Q: What does PET-MAD-S 1.6 (machine-learned potential) give for Br1 Cl2 Na1 (space group P63/mmc) (remark: without LO-TO splitting)?
A: The highest phonon wavenumber at q = 0 (without LO–TO splitting) is 279 cm⁻¹.

Q: What does DFT-LDA give for Pb4 S3 Se2 Sn1 (space group I4mm) (remark: without LO-TO splitting)?
A: The highest phonon wavenumber at q = 0 (without LO–TO splitting) is 205 cm⁻¹.

Task: estimate the GGA-PBEsol result for Sc4PSe3 (space group Pm-3m) (+1% biaxial strain in the (111) plane) (remark: without LO-TO splitting).
Answer: highest phonon wavenumber at q = 0 (without LO–TO splitting) 289 cm⁻¹

Task: estimate the r²SCAN result for Fe3 Pb1 Si2 (space group P-6m2) (remark: without LO-TO splitting).
Answer: highest phonon wavenumber at q = 0 (without LO–TO splitting) 317 cm⁻¹

Q: What does PET-MAD-S 1.6 (machine-learned potential) give for Ge3 S2 Se3 Sn2 (space group R3m) (at 1 GPa) (remark: without LO-TO splitting)?
A: The highest phonon wavenumber at q = 0 (without LO–TO splitting) is 267 cm⁻¹.

Q: What does GGA-PBEsol give for Mg2 O4 Pd1 (space group Cmmm) (remark: without LO-TO splitting)?
A: The highest phonon wavenumber at q = 0 (without LO–TO splitting) is 596 cm⁻¹.

Task: estimate the r²SCAN result for Hf1 In2 Sn1 (space group I-4m2) (remark: without LO-TO splitting).
Answer: highest phonon wavenumber at q = 0 (without LO–TO splitting) 147 cm⁻¹

Task: estimate the rVV10 result for Sn2Zn3SeTe4 (space group R-3m) (remark: without LO-TO splitting).
Answer: highest phonon wavenumber at q = 0 (without LO–TO splitting) 140 cm⁻¹

Q: What does r²SCAN give for Cu2 Mg1 S4 Si1 (space group I-42m) (+2.25% biaxial strain in the (001) plane, other dimensions held) (remark: without LO-TO splitting)?
A: The highest phonon wavenumber at q = 0 (without LO–TO splitting) is 477 cm⁻¹.

Q: What does GGA-PBEsol give for A15 Ta3Au (space group Pm-3n) (-0.5% uniaxial strain along [001]) (remark: without LO-TO splitting)?
A: The highest phonon wavenumber at q = 0 (without LO–TO splitting) is 206 cm⁻¹.

Task: estimate the PBE0 result for K1 Lu1 O2 (space group P63/mmc) (remark: without LO-TO splitting).
Answer: highest phonon wavenumber at q = 0 (without LO–TO splitting) 509 cm⁻¹

Q: What does PET-MAD-S 1.6 (machine-learned potential) give for F6 Tl1 V1 (space group R-3m) (remark: without LO-TO splitting)?
A: The highest phonon wavenumber at q = 0 (without LO–TO splitting) is 656 cm⁻¹.

Q: What does PET-MAD-S 1.6+D3(BJ) (machine-learned potential) give for Ba2 O6 Pb1 Sn1 (space group C2/m) (remark: without LO-TO splitting)?
A: The highest phonon wavenumber at q = 0 (without LO–TO splitting) is 704 cm⁻¹.

Task: estimate the r2SCAN+D3(BJ) result for Cl6 Cu2 Sn1 (space group R3) (-1.5% biaxial strain in the (0001) plane) (remark: without LO-TO splitting).
Answer: highest phonon wavenumber at q = 0 (without LO–TO splitting) 304 cm⁻¹

Task: estimate the PET-OMat-S (machine-learned potential) result for Co1 F6 Sr1 (space group R-3m) (+1.5% uniaxial strain along [1-100]) (remark: without LO-TO splitting).
Answer: highest phonon wavenumber at q = 0 (without LO–TO splitting) 579 cm⁻¹

Q: What does GGA-PBEsol give for Al2PSb (space group C2/m) (remark: without LO-TO splitting)?
A: The highest phonon wavenumber at q = 0 (without LO–TO splitting) is 311 cm⁻¹.

Q: What does PET-MAD-S 1.6 (machine-learned potential) give for Mg3 Te4 Zn1 (space group R-3m) (remark: without LO-TO splitting)?
A: The highest phonon wavenumber at q = 0 (without LO–TO splitting) is 271 cm⁻¹.

Task: estimate the MACE-MPA-0 (machine-learned potential) result for Al1 Ru2 Ta1 (space group I-4m2) (remark: without LO-TO splitting).
Answer: highest phonon wavenumber at q = 0 (without LO–TO splitting) 269 cm⁻¹

Q: What does DFT-LDA give for Al2 B1 Sb3 (space group I-4m2) (remark: without LO-TO splitting)?
A: The highest phonon wavenumber at q = 0 (without LO–TO splitting) is 510 cm⁻¹.

Q: What does GGA-PBEsol give for P1 Ru1 Se1 (space group P21/c) (at 12 GPa) (remark: without LO-TO splitting)?
A: The highest phonon wavenumber at q = 0 (without LO–TO splitting) is 433 cm⁻¹.

Task: estimate the r²SCAN result for isoferroplatinum (FePt3) (+1.5% uniaxial strain along [110]) (remark: not the ground state; without LO-TO splitting).
Answer: highest phonon wavenumber at q = 0 (without LO–TO splitting) 187 cm⁻¹

Task: estimate the r²SCAN result for Al1 Ga1 Hg1 S3 Se1 (space group P1) (-3% biaxial strain in the (010) plane, other dimensions held) (remark: without LO-TO splitting).
Answer: highest phonon wavenumber at q = 0 (without LO–TO splitting) 462 cm⁻¹

Q: What does HSE give for KNbO3 (space group P4mm) (-2% uniaxial strain along [001]) (remark: without LO-TO splitting)?
A: The highest phonon wavenumber at q = 0 (without LO–TO splitting) is 624 cm⁻¹.
In experiments on unstrained KNbO3 (orthorhombic perovskite, Amm2), the highest zone-centre phonon is 600 cm⁻¹ (ceramic, 300 K, Raman).

Q: What does r²SCAN give for Cu2 Ga1 Pd1 (space group P4/mmm) (remark: doubtful: differences from other cells or methods may come from unequal k-meshes, smearings or other settings; without LO-TO splitting)?
A: The highest phonon wavenumber at q = 0 (without LO–TO splitting) is 230 cm⁻¹.

Q: What does SevenNet-l3i5 (machine-learned potential) give for C1 Si3 (space group P3m1) (remark: doubtful: it relaxed to a cell whose proportions differ from the given one's by over 8%; without LO-TO splitting)?
A: The highest phonon wavenumber at q = 0 (without LO–TO splitting) is 763 cm⁻¹.

Task: estimate the r²SCAN result for Al5 As2 P3 (space group Imm2) (at 4 GPa) (remark: without LO-TO splitting).
Answer: highest phonon wavenumber at q = 0 (without LO–TO splitting) 469 cm⁻¹

Task: estimate the r²SCAN result for Au3 Se4 V1 (space group P-43m) (remark: without LO-TO splitting).
Answer: highest phonon wavenumber at q = 0 (without LO–TO splitting) 284 cm⁻¹

Q: What does GGA-PBEsol give for Au3 Cs3 P2 (space group R-3m) (remark: without LO-TO splitting)?
A: The highest phonon wavenumber at q = 0 (without LO–TO splitting) is 320 cm⁻¹.

Task: estimate the EAM (force field) result for Cu4 Pt5 (space group I4/mmm) (remark: without LO-TO splitting).
Answer: highest phonon wavenumber at q = 0 (without LO–TO splitting) 208 cm⁻¹

Task: estimate the MACE-MPA-0 (machine-learned potential) result for ZrVNiSi3 (space group Amm2) (remark: without LO-TO splitting).
Answer: highest phonon wavenumber at q = 0 (without LO–TO splitting) 323 cm⁻¹

Task: estimate the GGA-PBEsol result for C1 Ge3 Si6 Sn2 (space group C2) (-1.6% biaxial strain in the (001) plane) (remark: without LO-TO splitting).
Answer: highest phonon wavenumber at q = 0 (without LO–TO splitting) 696 cm⁻¹

Q: What does PET-MAD-S 1.6 (machine-learned potential) give for ScY2AlN4 (space group R-3m) (remark: without LO-TO splitting)?
A: The highest phonon wavenumber at q = 0 (without LO–TO splitting) is 662 cm⁻¹.